Simulation summary

| Crystal | Space group | System | Functional | Electron work function [eV] | expt. |
|---|---|---|---|---|---|
| CoNi2 intermetallic | Immm | (013) surface plane, CoNi2 termination above CoNi2 | r²SCAN | 4.94 | - |
| TmFe2Si2 | I4/mmm | (101) surface, ending in Fe over Si | r²SCAN | 4.44 | - |
| indium bismuth telluride In5Bi2Te | Cm | (010) surface plane, In0.5Bi0.5 (out of In2Bi2) termination above In3Te | r2SCAN+rVV10 | 3.94 | - |
| MnP-type IrSi (100) surface | - | Si termination above 2 Ir | r²SCAN | 5.01 | IrSi (Pnma): work function 5.08 eV (photoemission in UHV) |
| Hf2Au | I4/mmm | (101) surface, ending in half a plane of Au over Hf | r²SCAN | 3.87 | - |
| HoFe4Al8 | I4/mmm | (110) surface, ending in 2 Fe over 2 Al | r²SCAN | 4.04 | - |
| lanthanum rhodium tin germanide LaRh2SnGe | P4/nmm | (001) surface plane, Rh termination above 2 Sn | r²SCAN | 4.22 | - |
| Ti3IrPtIn3 intermetallic | P-6 | (11-20) surface plane, 2 In termination above In | r²SCAN | 4.31 | - |
| zinc platinum gold oxide ZnPt2AuO6 | Cmmm | (110) surface plane, O termination above PtAu | r²SCAN | 5.68 | - |
| TbIrIn intermetallic | P-62m | (0001) surface plane, Tb3Ir termination above Ir2In3 | r²SCAN | 3.24 | - |
| Ni7Pt intermetallic | Fm-3m | (110) surface plane, 4 Ni termination above Ni3Pt | r²SCAN | 4.36 | - |
| lanthanum tin oxide LaSnO | P4/nmm | (001) surface plane, La termination above 2 O | r²SCAN | 3.51 | - |
| α-Ti3AlC2 (10-10) surface | - | half a plane of TiAl termination above TiC | r²SCAN | 4.20 | - |
| Zr5Ge3N (0001) surface | P63/mcm | half a plane of Zr2N termination above Zr3Ge3 | r²SCAN | 3.16 | - |
| Ca4IrGa3 intermetallic | Pmm2 | (001) surface plane, Ca termination above Ga and Ir | r²SCAN | 2.19 | - |
| Ag2PO4 (111) surface | Fddd | Ag termination above O | r²SCAN | 6.05 | - |
| copper magnesium zinc oxide CuMg6ZnO8 | P4/mmm | (101) surface plane, MgZnO2 termination above Mg2O2 | r²SCAN | 3.96 | - |
| ordered Mg0.5Zn1.5Hf (100) surface | P4/mmm | 3 Zn termination above MgHf2 | r²SCAN | 4.23 | - |
| gadolinium bismuth oxide Gd2BiO2 | I4/mmm | (001) surface plane, Gd termination above 2 O | r²SCAN | 3.97 | - |
| Ni3Sn | Pmmn | (010) surface, ending in half a plane of NiSn over 2 Ni | r²SCAN | 4.62 | - |
| yttrium platinum silicide YPt2Si2 | P4/nmm | (001) surface plane, Si termination above 2 Pt | r²SCAN | 4.57 | - |
| stannite Cu2HgSnTe4 (112) surface | - | Cu2HgSn termination above 2 Te | r2SCAN+rVV10 | 4.38 | - |
| alpha-MnAs | P63/mmc | (0001) surface, ending in half a plane of Mn over As | r²SCAN | 3.61 | - |
| La3Ni2Ge4 | C2/m | (001) surface, ending in Ge over La | r²SCAN | 3.50 | - |
| La4CoSnBi intermetallic | Cmcm | (110) surface plane, Sn termination above La | r²SCAN | 3.10 | - |
| La2CP | P1 | (100) surface, ending in La over La and CP | r²SCAN | 2.43 | - |
| Y3Mg2Ir2PdZn (011) surface | Amm2 | YMgPd termination above Zn | r²SCAN | 3.35 | - |
| Cr5B3 | I4/mcm | (110) surface, ending in half a plane of Cr over Cr2B2 | r²SCAN | 4.28 | Cr5B3 (I4/mcm): work function 2.74 eV (298 K) |
| tantalum cobalt boride TaCoB2 | Pnma | (100) surface plane, Co termination above Ta | r²SCAN | 4.24 | - |
| scandium cobalt silicide Sc3Co2Si4 | C2/m | (100) surface plane, half a plane of Sc termination above Si | r²SCAN | 3.48 | - |
| Ca2Rh2Ga3Sn | Cm | (001) surface, ending in Sn over CaRh | r²SCAN | 4.25 | - |
| SrZn11 | I41/amd | (110) surface, ending in half a plane of SrZn over 2 Zn | r²SCAN | 3.67 | - |